First-principles data

MgZnPI (P3m1) (+0.8% (0001) biaxial strain) was studied in AM05, where its frequency of the lowest Γ-point optical mode (negative values denote imaginary frequencies) equals 64.14 cm⁻¹.
TiGa3O6 (R3) (lattice parameters set to TiIn3O6 values) was studied in DFT-PBE, where its mean density of states in a window of roughly ±0.2 eV centred on E_F equals 0.203 states/eV per atom.
Within SevenNet-0 (machine-learned potential), Mn2RhCo (Fm-3m) is found to have a bulk elastic modulus of 216 GPa.
ZrTi7N8 (P2/m) ([001] axis strained uniaxially by +3.6%) was studied in DFT-PBEsol, where its longest N–X distance (X = first-shell neighbor) equals 2.227 Å and its average Poisson strain equals -0.894 %.
Within PBE+U, PbMgSSe (P3m1) is found to have a calculated band gap of 1.07 eV.
Within WC, face-centered cubic elemental barium is found to have a mean density of states in a window of roughly ±0.2 eV centred on E_F of 1.664 states/eV per atom.
Within vdW-DF-cx, Zn4SSe2Te (Pmm2) ([100] axis strained uniaxially by -1%) is found to have a strain energy per atom of 0.554 meV per atom and a σ (uniaxial, tension positive) of -0.703 GPa.
AuCo4In3 (P-6m2) was studied in MACE-MPA-0 (machine-learned potential), where its atomic volume equals 17.7 Å³ per atom.
Within DFT (LDA), a sheet of GeSnS2Se2 is found to have a CBM depth below vacuum of 5.71 eV.
Ge5Sn (I-4m2) was studied in DFT-r2SCAN, where its mean density of states in a window of roughly ±0.2 eV centred on E_F equals 0.017 states/eV per atom.
Zr2CrRe2B6 (C2/c) was studied in DFT-PBE, where its magnetic moment per atom equals 0.00 Bohr magnetons per atom.
Mg3SnO (Pm-3m) was studied in r²SCAN+rVV10, where its heat of formation equals -1.17 eV/atom.
Within DFT (LDA), Ag4ClI3 (P3m1) (+2% uniaxial strain along [11-20]) is found to have a conduction-band effective mass of 0.20 m_0.
TiVSi2 (Cmmm) was studied in PET-MAD-S 1.6 (machine-learned potential), where its atomic volume equals 13.6 Å³ per atom.
monoclinic disilver carbonate was studied in PBE+rVV10L, where its calculated E_g (direct) equals 1.201 eV.
Sn2GeSiO8 (Cmm2) was studied in PBE+D3(BJ), where its conduction-band effective mass equals 0.20 m_0.
Pt3NiGeSi3 (Pm) ([100] axis strained uniaxially by -2%) was studied in DFT-PBEsol, where its calculated band gap equals 0.00 eV.
InGaS3 (R32) was studied in DFT-r2SCAN, where its heat of formation equals -0.69 eV/atom.
Fe2CoNi5 (Pmmm) was studied in DFT-r2SCAN (remark: doubtful: it includes the strain energy of another functional's geometry), where its heat of formation equals -0.12 eV/atom.
Within DFT-PBE, BaPbTi2O6 (Pmm2) (+3% (100) biaxial strain, out-of-plane dimension fixed) is found to have an average nearest-neighbor distance of 2.027 Å, a shortest center-to-vertex distance in the Ti coordination polyhedron of 1.740 Å and a longest Ti–X distance (X = first-shell neighbor) of 2.090 Å.
Within DFT-r2SCAN, cubic cesium tribromogermanate (Pm-3m) is found to have a crystal density of 4.357 g/cc, an average nearest-neighbor distance of 2.997 Å, an a of 5.536 Å and an average distance from the Ge site to its 6 nearest neighbors of 2.768 Å.
calcium pyroniobate (Fd-3m) (+1% (110) biaxial strain) was studied in DFT-PBEsol, where its calculated E_g (direct) equals 1.694 eV.
Within DFT (LDA), Al2AsSb (R3m) (-0.75% biaxial strain in the (0001) plane) is found to have a frequency of the lowest Γ-point optical mode (negative values denote imaginary frequencies) of 55.80 cm⁻¹.
Experiment gives unstrained Si3N4 (Fd-3m) a band gap of 4.85 eV (powder, soft X-ray emission and absorption). Within HSE06@PBE, beta-trisilicon tetranitride (P63/m) ([1-100] axis strained uniaxially by +2.4%) is found to have a calculated E_g (direct) of 5.992 eV.
Within DFT-PBEsol, ZnMnTe2 (Pmmm) is found to have a mean density of states in a window of roughly ±0.4 eV centred on E_F of 0.308 states/eV per atom and a largest local spin magnetic moment μ_spin of 3.808 μ_B.
Within DFT-PBEsol, α-LiFeO2-type lithium indate is found to have a conduction-band effective mass of 0.29 m_0.
Within DFT-PBEsol, W2Nb (I4/mmm) is found to have a crystal density of 15.73 g/cc, an average nearest-neighbor distance of 2.744 Å, an a of 3.184 Å, a c-axis lattice parameter of 9.589 Å and an average distance from the Nb site to its 8 nearest neighbors of 2.778 Å.
Au3In3N2Sb2 (P4mm) was studied in RPBE, where its mean density of states in a window of roughly ±0.2 eV centred on E_F equals 0.462 states/eV per atom.
CaCdSSe (Pmm2) was studied in DFT (LDA), where its atomic volume equals 28.1 Å³ per atom.
Within DFT-r2SCAN, CdSnHg2Se4 (Pmmm) is found to have a crystal density of 8.108 g/cc, an average nearest-neighbor distance of 2.871 Å, an a of 4.101 Å, a unit cell dimension b of 5.792 Å, a c-axis lattice parameter of 8.175 Å and an average distance from the Se site to its 6 nearest neighbors of 2.896 Å.
Within Stillinger-Weber (force field), Hg2SSe (P3m1) (-3% (0001) biaxial strain, out-of-plane dimension fixed) is found to have a frequency of the lowest Γ-point optical mode (negative values denote imaginary frequencies) of 49.64 cm⁻¹.
A 2D sheet of InSbSeTe2 (+3% in-plane biaxial strain) was studied in PW91, where its conduction-band effective mass equals 0.33 m_0.